[DFT-r2SCAN] HfRu4Ga3 in Pmmm: Re(ε) at 633 nm = 7.3, imaginary permittivity ε″ at 633 nm = 10
[DFT-r2SCAN] YCu7O12 in Im-3: average Y Bader charge = 2.28 e, average Cu Bader charge = 1.40 e, average O Bader charge = -1.01 e
[r2SCAN+rVV10 shifted to the HSE06 gap] KErS2 in R-3m (remark: 4f levels left out): optical absorption edge at 1 μm⁻¹ (direct transitions only) = 4.09 eV, calculated optical absorption onset relative to Eg = 0.83 eV, optical absorption edge at 10 μm⁻¹ (direct transitions only) = 4.15 eV, direct-transition absorption coefficient α(589 nm) = 0.00 per μm, ideal PCE at 0.5 μm absorber thickness (direct transitions only) = 0.0 %
[r2SCAN+rVV10] InBr in I4_1/amd: volume = 31 Å3/atom [expt.: InBr (Cmcm): volume 32.67 Å³/atom (diffraction)]
[DFT-r2SCAN] Y3BC3 in Cmcm: E_form = -0.6 eV/atom
[DFT-r2SCAN] Co3Pt7 in C2/m: n(Co 3d) per atom summed over filled states = 7.6, occupied Co 3d band center relative to the Fermi level = -2.76 eV, n(Pt 5d) per atom summed over filled states = 9.0, occupied Pt 5d band center relative to the Fermi level = -3.64 eV
[DFT-r2SCAN] SrMnHf2N4 in Cmcm: maximum local spin magnetic moment μ_spin within a sphere = 3.10 μ_B
[DFT-r2SCAN] HfTi2Zn in P4/mmm: volume = 18 Å3/atom
[r2SCAN+rVV10] Ca2Sc2Bi2S in I4/mmm: electronic density of states at the Fermi level N(EF) = 0.72 per eV per atom
[r2SCAN+rVV10] C12H18N2O3S in P-1: n(N 2p) per atom summed over filled states = 4.0, normalized first moment of the occupied N 2p projected density of states about the VBM = -4.68 eV, n(S 3p) per atom summed over filled states = 1.5, normalized first moment of the occupied S 3p projected density of states about the VBM = -6.83 eV
[DFT-r2SCAN] ZrNiAl-type ErPdAl: electronic density of states at the Fermi level N(EF) = 0.63 per eV per atom
[DFT-r2SCAN] Ba2Pd3In4Sn in P-4m2: spectral reflectance R(λ) at 450 nm = 46 %, spectral reflectance R(λ) at 550 nm = 60 %, spectral reflectance R(λ) at 633 nm = 68 %, spectral reflectance R(λ) at 650 nm = 68 %
[DFT-r2SCAN] Y8Ni2S in C2/m: dNN(Y–S) = 2.69 Å, dNN(Y–Ni) = 2.75 Å
[DFT-r2SCAN] CeCd3P3 in P63/mmc: mh (∥ ab) = 42 mₑ
[DFT-r2SCAN] Ca2Au4Ga3Sn in P-4m2: interband ε2 at 0.5 eV = 65, interband ε2 at 0.75 eV = 49, interband ε2 at 1 eV = 33, interband ε2 at 1.25 eV = 29, interband ε2 at 1.5 eV = 27, interband ε2 at 2 eV = 15
[DFT-r2SCAN] Mg3Ir5B2 in P4/mbm (remark: elastically unstable): mass density = 13.3 g cm⁻³